Computed values

Compound, Space group, Case, Method, Remark, Result, measured
WMoTe4, -, "two-dimensional crystal, +2% in-plane biaxial strain", DFT (PBEsol), -, wavenumber of the lowest-lying optical phonon at the Brillouin zone centre (negative if imaginary) 70.17 cm⁻¹, -
Ge3Si3N8, Imm2, -2.25% biaxial (001) strain at constant perpendicular cell length, DFT (PBEsol), -, average nearest-neighbor distance 1.833 Å; minimum distance from Ge to its nearest neighbors 1.833 Å; longest Ge–neighbour distance in the first coordination sphere 1.992 Å, -
rutile SnO2, -, -1% isotropic strain within the (001) plane, rigid-ion Morse (force field), -, V/N 11.8 Å3/atom, unstrained SnO2 (P42/mnm): volume = 11.92 Å³/atom (diffraction)
SnCl4, P2/c, +1.6% isotropic strain within the (001) plane, PBE+D3(BJ), -, V/N 27.9 Å3/atom, -
MgCdS2, R-3m, -, HSE06@PBE, -, calculated Eg 2.38 eV, -
Au2BiScO4, P-3m1, +0.75% isotropic strain within the (0001) plane, SevenNet-l3i5 (machine-learned potential), -, V/N 16.5 Å3/atom, -
GeSi5N8, I-4, -, DFT-LDA, -, conduction-band effective mass 0.64 m₀, -
HgZnTe2, P3m1, in the CdZnTe2 lattice, DFT (PBE), -, average nearest-neighbor distance 2.729 Å; average Hg-site bond length (4 nearest neighbors) 2.837 Å, -
SnGeSi2O8, C2, -, HSE06@PBE, -, calculated Eg 5.28 eV, -
MgZn4CdO6, P3m1, +0.8% isotropic strain within the (0001) plane, PET-OMAD-S+D3(BJ) (machine-learned potential), -, "strain energy per atom 0.889 meV/atom; average in-plane normal stress (+ tensile, − compressive) 1.392 GPa", -
cuprite Cu2O, -, -, WC, -, calculated Eg 0.58 eV, "band gap = 2.17 eV (cubic cuprite, 4 K, optical spectroscopy)"
W2CoNi, P4/mmm, -, DFT (PBE), not the ground state, stiffness matrix element C13 175.5 GPa; stiffness matrix element C33 444.1 GPa; stiffness matrix element C44 83.66 GPa, -
TiCrO2Br2, Pmm2, -, HSEsol, -, maximum local spin moment 2.589 Bohr magnetons, -
Li2TaNbO6, R-3, -, MACE-MPA-0 (machine-learned potential), -, Hill shear modulus 95.42 GPa; polycrystalline Young's modulus (Hill) 233.7 GPa; stiffness matrix element C11 266.2 GPa; stiffness matrix element C12 56.10 GPa; stiffness matrix element C13 94.57 GPa; stiffness matrix element C33 250.2 GPa, -
SrAg4SnO4, C2, -, DFT (PBE), -, V/N 18.3 Å3/atom, -
HfZr3Se8, Pm, -, DFT (PBE), -, enthalpy of formation -1.30 eV atom⁻¹, -
Sn2GeSiO8, I-4, -, HSE06@PBE, -, calculated lowest direct band-gap energy E_dir 3.075 eV, -
LaAs, P6_3/mmc, NiAs-type before relaxation, PBE+D3, doubtful, "near-Fermi-level density of states (DOS, window half-width ≈ 0.2 eV) 0.149 states/eV per atom", -
Mg3Lu, Pm-3m, -, PBE+U, -, "near-Fermi-level density of states (DOS, window half-width ≈ 0.2 eV) 0.782 states/eV per atom; average vF 5.421 10⁵ m/s; Hill shear modulus 15.57 GPa; polycrystalline Young's modulus (Hill) 41.42 GPa; stiffness matrix element C11 44.48 GPa; stiffness matrix element C12 38.83 GPa", -
WMoZn12, R-3m, -4.5% isotropic strain within the (0001) plane, DFT (PBEsol), -, total magnetic moment per atom 0.00 μ_B/atom, -
Ga3Al4As7, R3m, R3m order with 29% unlike pairs, PET-OMAD-S+D3(BJ) (machine-learned potential), -, enthalpy of formation -0.32 eV atom⁻¹, -
Pt3Fe, Cmmm, +4.5% biaxial (001) strain at constant perpendicular cell length, MEAM (force field), -, "strain energy per atom 85.78 meV/atom; average in-plane normal stress (+ tensile, − compressive) 18.81 GPa", -
Mg3Cd, Pm-3m, uniaxial strain ε = +1.6% along [001], DFT (PBEsol), -, "near-Fermi-level density of states (DOS, window half-width ≈ 0.2 eV) 0.410 states/eV per atom; average vF 10.36 10⁵ m/s; strain energy per atom 0.970 meV/atom; longitudinal stress in uniaxial tension (+) or compression (−) 0.602 GPa", -
PbSrHf2O6, P-6m2, -, LAK, -, conduction-band effective mass 0.52 m₀, -
2H-WSSe, -, -, GFN1-xTB (tight binding), -, V/N 17.8 Å3/atom, -
Sn2S3O12, R-3, -3% isotropic strain within the (0001) plane, DFT-LDA, doubtful, conduction-band effective mass 2.62 m₀, -
WRuC, R3m, -, PET-MAD-S 1.6 (machine-learned potential), -, enthalpy of formation 0.18 eV atom⁻¹, -
RhIrO4, Cmmm, +1% isotropic strain within the (100) plane, DFT (PBE), -, "near-Fermi-level density of states (DOS, window half-width ≈ 0.2 eV) 0.553 states/eV per atom; strain energy per atom 3.784 meV/atom; average in-plane normal stress (+ tensile, − compressive) 5.731 GPa", -
Fe2PtNi2, R-3m, -, DFT (PBEsol), -, V/N 12.0 Å3/atom, -
Na2TiMoO6, R3, +3% isotropic strain within the (0001) plane, HSEsol, -, calculated lowest direct band-gap energy E_dir 3.298 eV, -
Cd2HgF6, P-3m1, -, GLLB-SC, -, calculated Eg 4.48 eV, -
NbV2WSi8, Pmmm, -, AM05, -, calculated Eg 0.00 eV, -